Calculated properties

| Crystal | Space group | Case | Method | Result | lab value |
|---|---|---|---|---|---|
| YPd2O4 | I41/a | - | r²SCAN | shear modulus of elasticity 66 GPa; Young modulus 177 GPa | - |
| O5TaV | Pnma, #62 | - | r²SCAN | calculated VBM–CBM gap 2.56 eV | - |
| GeInTe3 | R-3, #148 | - | G0W0 with spin-orbit coupling | calculated VBM–CBM gap 1.06 eV | - |
| F3In | R-3c, #167 | - | rev-vdW-DF2 | V/N 14.7 Å³/atom | volume = 15.19 Å³/atom (diffraction) |
| Ruddlesden-Popper Ba2PbO4 | I4/mmm | - | HSE06 | calculated VBM–CBM gap 2.43 eV | band gap = 1.7 eV (tetragonal, powder) |
| BaO4Y2 | Pnma, #62 | - | r2SCAN0 | calculated direct band gap 5.94 eV; density ρ 5.84 g/cm^3; E_compound − E_competing phases -31 meV/atom | - |
| Ho2I2Si | R-3m, #166 | - | HSE06 | density ρ 5.83 g/cm^3; E_compound − E_competing phases -23 meV/atom | - |
| O5VW | P4/n, #85 | - | r2SCAN+U+rVV10 | V/N 12.9 Å³/atom | - |
| LiMg8Sc2 | C2/m, #12 | - | r²SCAN | line resistivity at 8 nm linewidth and 300 K (square cross-section, r2SCAN with any spin-orbit coupling correction) 38.9 micro-ohm cm; τ_Drude (300 K, r2SCAN, SOC-corrected where applicable) 14.4 fs; r2SCAN Ziman electron-phonon resistivity at 77 K, SOC-corrected where applicable 3.68 micro-ohm cm; bare plasma frequency from the r2SCAN functional, after any correction for spin-orbit effects 3.71 eV; phonon-limited TCR at 300 K (r2SCAN, including any SOC correction) 0.368 % per K; resistivity anisotropy ρ_max/ρ_min 1.40 | - |
| BaMo2O14P3 | Cc, #9 | - | r2SCAN+U | V/N 13.6 Å³/atom | - |
| AgGaTe3Zn | Cm, #8 | - | HSE06 | V/N 30.3 Å³/atom | - |
| InAlN2 | Pna21 | (320) surface | r²SCAN | surface energy γ 1.93 J/m² | - |
| CaTe4Y2 | P2/m, #10 | - | Boltzmann equation in r2SCAN | r2SCAN BTE coherent share of κ_lat at 300 K 2.83 %; ratio of κL in the most conductive direction to that in the least conductive at 300 K (Boltzmann transport, r²SCAN) 2.13; lowest directional κL at 300 K (r2SCAN, phonon BTE) 1.97 W/m-K; ⟨Γ/ω⟩ (phonon BTE, r2SCAN, 300 K) 1.28 %; isotropic average of the lattice thermal conductivity at 300 K at the r2SCAN level 3.23 W/m-K | - |
| MgCoF6 | R-3 | - | r2SCAN+U | V/N 11.2 Å³/atom | - |
| AgMg2 | I4/mmm, #139 | - | r²SCAN | smallest principal value of the phonon-limited resistivity tensor at 300 K 4.47 micro-ohm cm | - |
| Cu3H2Mo2O10 | P-1, #2 | - | Boltzmann equation in the hybrid HSE06 | HSE06 average phonon linewidth-to-frequency ratio at 300 K 4.5 % | - |